Simulation summary

r2SCAN run on antiperovskite Ca3OSn finished: formation energy from the elements = -1.82 eV per atom
SevenNet-0 (machine-learned potential) run on W4AuGeC2 (P-6m2) finished: cell volume per atom = 13.4 Å³ per atom
LDA run on Ir-Ru-Zn-Ga compound IrRuZnGa (#216) finished: cell volume per atom = 13.1 Å³ per atom
r2SCAN+rVV10 run on PbGeBr4 (C2) finished: cell length a = 12.66 Å, length of lattice vector b = 4.351 Å, length of lattice vector c = 7.269 Å, density ρ = 5.062 g cm⁻³, mean nearest-neighbour distance = 2.734 Å, cell angle beta (conventional cell) = 100.8 deg
SevenNet-0 (machine-learned potential) run on PSc4Se3 (#139), on the lattice of Sc4AsSe3 finished: bulk modulus K = 70 GPa
vdW-DF-C09 run on Cl2GeSc2 (#166) finished: cell volume per atom = 21.5 Å³ per atom
r2SCAN run on titanium platinum nickel germanide Ti5Pt4NiGe5 (#160) finished: cell length a = 4.165 Å, length of lattice vector c = 51.05 Å, density ρ = 9.366 g cm⁻³, mean nearest-neighbour distance = 2.524 Å, shortest center-to-vertex distance in the Ni coordination polyhedron = 2.407 Å, maximum distance from Ni to its first-shell neighbors = 2.520 Å
PET-MAD-S 1.6 (machine-learned potential) run on Cd-La-Pt compound Cd2LaPt (#63) finished: shear modulus (VRH average) = 21.92 GPa, Young's modulus (Voigt–Reuss–Hill average) = 59.63 GPa, Poisson's ratio (Voigt–Reuss–Hill average) = 0.360, isotropic aggregate VP = 3.163 km/s, polycrystalline shear wave velocity = 1.480 km/s, elastic Debye temperature θD = 174.0 K
r2SCAN run on barium tin titanium oxide Ba2SnTiO6 (#225), -3% uniaxial strain along [110] finished: cell volume per atom = 13.2 Å³ per atom
HSE06 run on CsNa2OSe3Ta (#8), at 3 GPa finished: theoretical energy gap = 3.55 eV
OFR2 run on manganese silicide MnSi (#221) finished: cell volume per atom = 10.6 Å³ per atom [experiment: MnSi (P213): volume = 11.82 Å³/atom (diffraction)]
LDA run on CuGaSnSe4 (I-4) finished: theoretical minimum direct energy gap = 0.461 eV
HSE06 run on Ba3GeSe4 (#123) finished: formation energy from the elements = -1.65 eV per atom
HSE06 run on ZnSnP14 (Pnma), +3% uniaxial strain along [010] finished: cell length a = 12.94 Å, length of lattice vector b = 10.09 Å, length of lattice vector c = 10.55 Å, density ρ = 2.978 g cm⁻³, mean nearest-neighbour distance = 2.250 Å, shortest center-to-vertex distance in the Zn coordination polyhedron = 2.451 Å
MACE-MPA-0+D3(BJ) (machine-learned potential) run on AuLa2LiO2Te2 (#115), on the lattice of LiLa2AuO2Se2 finished: elastic tensor component C44 = 12.98 GPa, Poisson's ratio (Voigt–Reuss–Hill average) = 0.400, isotropic aggregate VP = 4.056 km/s, polycrystalline shear wave velocity = 1.653 km/s, elastic Debye temperature θD = 210.5 K
SevenNet-l3i5 (machine-learned potential) run on AsGa5InSb5 (#156) finished: bulk modulus K = 29 GPa
SevenNet-0 (machine-learned potential) run on vanadium chromium silicide V4CrSi3 (#140) finished: formation energy from the elements = -0.56 eV per atom
WC run on Ca3Al3Sn2NbO14 (P321) (remark: doubtful: it includes the strain energy of another functional's geometry) finished: formation energy from the elements = -2.65 eV per atom
HSE06 run on SnGeSi4 (Cm) finished: theoretical minimum direct energy gap = 1.230 eV
PBEsol run on Y-Ir compound Y3Ir (#63), at 4 GPa finished: electronic density of states near the Fermi level (within about 0.2 eV) = 1.115 states/eV per atom
HSE06 run on thallium lead bromide TlPbBr3 (#221) finished: cell volume per atom = 41.4 Å³ per atom
vdW-DF run on Ca4Co3Ir3Pb2 (R-3m), +3% biaxial strain in the (0001) plane, other dimensions held finished: electronic density of states near the Fermi level (within about 0.4 eV) = 1.019 states/eV per atom, spin polarization near the Fermi level = -41.03 %, maximum site-projected spin moment = 1.459 μB
PBEsol run on copper indium antimonide CuIn3Sb3 (#42) finished: formation energy from the elements = 0.13 eV per atom
SevenNet-0 (machine-learned potential) run on sodium silver hafnium telluride NaAg3HfTe4 (#215), +2.4% uniaxial strain along [001] finished: energy difference ΔE with respect to the unstrained lattice = 0.925 meV atom⁻¹, axial stress under uniaxial loading (tensile positive) = 0.377 GPa
r2SCAN run on F2HfO6P2 (#164) (remark: doubtful: it includes the strain energy of another functional's geometry) finished: formation energy from the elements = -3.05 eV per atom
r2SCAN run on Mg4ZrNbFe2Rh8 (I4/mmm) finished: maximum site-projected spin moment = 3.460 μB
HSE06 run on copper zinc tin sulfide Cu2ZnSnS4 (#39) finished: theoretical energy gap = 0.00 eV
HSE06 run on MgHg4SSe4 (R3m) finished: theoretical minimum direct energy gap = 0.301 eV
HSE06 run on Pb2MgSbAs (Cmc21) finished: formation energy from the elements = -0.18 eV per atom
HSE06 run on V2Re7 (P-3m1), -2.4% biaxial strain in the (0001) plane finished: cell volume per atom = 13.9 Å³ per atom
OFR2 run on Cu4Ge2Ni5Sb (#156) (remark: doubtful: it includes the strain energy of another functional's geometry) finished: formation energy from the elements = -0.04 eV per atom
PBEsol run on vanadium tungsten germanide VWGe4 (#12), -2.4% biaxial strain in the (100) plane, other dimensions held finished: electronic density of states near the Fermi level (within about 0.2 eV) = 0.355 states/eV per atom, energy difference ΔE with respect to the unstrained lattice = 23.87 meV atom⁻¹, average in-plane stress (tensile positive) = -11.40 GPa